Computed values

Zr2V3Fe (R-3m) by r²SCAN -> mass density 6.71 g/cm3, formation energy ΔE_cp relative to the most competing phases 3 meV atom⁻¹, energy of cohesion 5.06 eV atom⁻¹, N(E_F) 0.80 per eV per atom
ordered Ge0.75Si0.25Te (R3m) by r2SCAN+rVV10 -> atomic volume 26.7 A^3/atom
InGeSe3 (P-31m) by r2SCAN+rVV10 -> rigidity modulus 18 GPa, elastic modulus (E) 45 GPa
Fe2Al (P-3m1) by r²SCAN -> rigidity modulus 83 GPa, elastic modulus (E) 211 GPa
K2DyCl5 (Pnma) by r2SCAN+rVV10 -> formation energy from the elements -2.58 eV atom⁻¹
Ca3SnTe4 (P4/mmm) by HSE -> calculated band gap 1.00 eV
Hf3Rh (I-42m) by GGA-PBEsol -> magnetic moment per atom 0.00 μB/atom
Ni4H (Pm-3m) by r²SCAN -> mass density 8.84 g/cm3, formation energy ΔE_cp relative to the most competing phases 51 meV atom⁻¹, energy of cohesion 4.14 eV atom⁻¹, N(E_F) 1.18 per eV per atom
Cd3Te2S (P3m1) by r²SCAN -> κ_ph,a (300 K, r2SCAN BTE) 3.77 W/(m·K), κ_L along b at 300 K (r2SCAN, phonon BTE) 3.77 W/(m·K), lattice thermal conductivity along [001] at 300 K obtained by solving the BTE with r2SCAN force constants 3.56 W/(m·K), MFP below which phonons contribute 50% of κ_lat at 300 K (r²SCAN, BTE) 119.1 nm, Tr(κ_L)/3 of the isotopically pure material at 300 K (BTE, r2SCAN functional) 3.74 W/(m·K), Γ_4ph/Γ_total of heat-carrying phonons at 300 K (r2SCAN, BTE) 26.6 %
half-Heusler TiNiSn (F-43m) by r2SCAN+rVV10 -> bulk modulus K 141 GPa; vs experimental value: bulk modulus = 124.9 GPa
MgCd2ZnSe4 (I-4) by r²SCAN -> formation energy from the elements -0.96 eV atom⁻¹
Ca3TeO6 (P21/c) by G₀W₀@r2SCAN -> calculated direct–fundamental quasiparticle gap difference (G₀W₀, electron–hole interaction neglected) 0.31 eV
AlSb (F-43m) by r2SCAN+rVV10 -> atomic volume 29.2 A^3/atom; vs experimental value: volume = 28.86 Å³/atom (diffraction)
thortveitite-type In2Si2O7, temperature: 300 by HSE -> largest principal value of the lattice thermal conductivity tensor at 300 K (HSE06, phonon BTE) 10.63 W/(m·K), Tr(κ_L)/3 of the isotope-pure crystal at 300 K from the phonon Boltzmann equation with HSE06 9.02 W/(m·K), 4ph share of the total scattering rate of heat-carrying phonons at 300 K (HSE06 phonon BTE) 11.2 %, HSE06 BTE mean free path Λ_50 at 50% thermal conductivity accumulation at 300 K 49.9 nm, aa component of the lattice thermal conductivity tensor at 300 K (phonon Boltzmann equation, DFT-HSE06) 8.48 W/(m·K), HSE06-BTE κ_l ∥ b at 300 K 7.93 W/(m·K)
ilmenite MgTiO3 by Boltzmann equation in the hybrid HSE06 -> relative coherence contribution to the lattice thermal conductivity at 300 K (HSE06) 5.21 %, max/min LTC anisotropy at 300 K (DFT-HSE06 + BTE) 1.10, κ_L along the lowest-κ direction at 300 K (HSE06, BTE) 10.48 W/(m·K), HSE06 average phonon linewidth-to-frequency ratio at 300 K 1.9 %, HSE06-BTE ⟨κ_l⟩ at 300 K 11.14 W/(m·K); vs experimental value: thermal conductivity = 6.7 W/(m K) (ceramic, 298 K, 1.7% porosity)
CrV(P2O7)2 (P1) by r2SCAN+U (remark: the crystal is unstable) -> energy liberated by reaction with solid H2O 0.88 eV per molecule